Calculated properties

GGA-PBEsol run on TiNiSi2 (Pmn21) finished: density of states within about 0.2 eV of the Fermi level = 0.356 states/eV per atom
HSE06@PBE run on beta-GaSe (P63/mmc), sheet, 3 layers finished: calculated smallest direct gap = 2.027 eV [expt.: bulk GaSe (P63/mmc): smallest direct gap 1.97 eV (powder, diffuse reflectance)]
GGA-PBEsol run on Sc2YN3 (P-3m1), oxygen dopant on a nitrogen site (ON) (next to 3 Sc and 3 Y), 1 in 12 finished: substitution energy = -3.24 eV
r²SCAN run on GeC5(11-20) surface (P3m1), 5.5 Å film finished: mean distance to the nearest neighbour = 1.486 Å, distance between the film's outermost nuclei = 6.064 Å, shortest distance between two atoms = 1.374 Å
MACE-MPA-0 (machine-learned potential) run on Sn2Cd2Ni3(001) surface (C2/m), 14.7 Å film finished: surface energy = 0.80 J/m²
CHGNet 0.3.0 (machine-learned potential) run on wurtzite InN(10-10) surface (P6_3mc), 12.2 Å film finished: surface energy = 0.65 J/m²
GGA-PBE run on SnSi2Ge3 (P3m1), antimony dopant on a tin site (SbSn), 1 in 4 finished: density of states within about 0.4 eV of the Fermi level = 0.162 states/eV per atom
GGA-PBEsol run on CuAu-type PtNi finished: volume = 12.8 Å³ per atom
PBE+D3(BJ) run on SnMo2TaS8 (P-6m2) finished: lattice constant a = 3.296 Å, lattice constant c = 23.87 Å, density = 5.529 g/cm³, mean distance to the nearest neighbour = 2.465 Å, mean distance from S to its 3 nearest neighbours = 2.465 Å
LAK run on Mg5ZnS6 (C2/m) finished: calculated widest gap near the Fermi level = 2.711 eV, calculated gap between filled and empty levels = 2.711 eV
LAK run on rock salt KI(001) surface, 18.0 Å film (remark: doubtful: it includes the strain energy of another functional's geometry) finished: surface energy = 0.14 J/m² [expt.: surface energy 0.139 J/m² ((001) face, extrapolated to 0 K, cleavage or contact angle)]
revPBE run on PdSeS (Pca2_1) finished: calculated band gap = 0.00 eV [expt.: PdSeS (alloy, Pbca): band gap 0.65 eV]